First-principles data

LaInSn6 (P4/mmm) / DFT-r2SCAN / Drude plasma frequency 5.02 eV / rms electron group velocity at EF 7.98 ×10⁵ m/s / ρλ 17.7 ×10⁻¹⁶ Ω m² / min. plasma freq. 4.81 eV / plasma frequency along the direction where it is highest 5.43 eV / ρλ product along the best axis 15.1 ×10⁻¹⁶ Ω m²
Pb3Si2O7 (R-3c) / DFT-r2SCAN / in-plane electron effective mass m*ab 1.7 m0 / c-axis electron effective mass 1.5 m0
NdPt4In (F-43m) / DFT-r2SCAN / Nd 5d orbital occupancy per atom 2.3 / barycentre of the filled part of the Nd 5d band referenced to the Fermi energy -3.56 eV / Pt 5d orbital occupancy per atom 9.0 / barycentre of the filled part of the Pt 5d band referenced to the Fermi energy -3.46 eV / In 5s orbital occupancy per atom 1.3 / barycentre of the filled part of the In 5s band referenced to the Fermi energy -5.52 eV
Mo2RuAl (Immm) / DFT-r2SCAN / C_abs/V of a small sphere in water (400–700 nm) 7.8 μm²/μm³ / C_abs/V of a small sphere in water (700–1350 nm) 4.7 μm²/μm³
CoNi2Cu (Pmmm) / DFT-r2SCAN / energy width ΔE of the hyperbolic window 0.00 eV / mean imaginary dielectric constant ε₂ due to interband transitions at wavelengths of 800 to 2500 nm 42
YbMg2Sb2 (P-3m1) / r2SCAN+rVV10 / B/G ratio 1.50 / vl 3.97 km s⁻¹ / speed of sound (transverse waves) 2.36 km s⁻¹ / average sound velocity 2.61 km s⁻¹ / ΘD 257 K / amorphous limit of the lattice thermal conductivity 0.53 W/(m·K) [lab value: mean speed of sound 2.786 km/s (polycrystal, 95% dense, 295 K, sing-around ultrasonic)]
ZnMnZrS4 (Imma) / DFT-r2SCAN / N_3d(EF) of Zn in states/(eV·Zn atom) 0.002 / N_3d(EF) of Mn in states/(eV·Mn atom) 0.10 / N_4d(EF) of Zr in states/(eV·Zr atom) 0.12 / N_3p(EF) of S in states/(eV·S atom) 0.043
C6H9O9P3 (P-1) / r2SCAN+rVV10 / electron effective mass m* 3.00 m0
SrMg3Cu2 (P6/mmm) / DFT-r2SCAN / Drude plasma frequency 4.82 eV / rms electron group velocity at EF 6.63 ×10⁵ m/s / ρλ 15.2 ×10⁻¹⁶ Ω m² / min. plasma freq. 3.90 eV / plasma frequency along the direction where it is highest 6.27 eV / ρλ product along the best axis 9.61 ×10⁻¹⁶ Ω m²
La2AgP2O (C2/m) / DFT-r2SCAN / shear modulus 36.0 GPa / Young's modulus 94.5 GPa / Poisson coefficient 0.31 / ρ 6.05 g/cm³ / hydrostatic bulk modulus 80.4 GPa / elastic anisotropy index Aᵁ 1.3
Cs3Na2AgF9 (P-3m1) / DFT-r2SCAN / dNN(Ag–F) 2.02 Å / dNN(Na–F) 2.20 Å / dNN(Cs–F) 2.98 Å
La5Sn2Bi2 (Cmce) / r2SCAN+rVV10 / minimum Sn–Sn interatomic distance 3.14 Å / dNN(La–Sn) 3.29 Å / dNN(La–Bi) 3.35 Å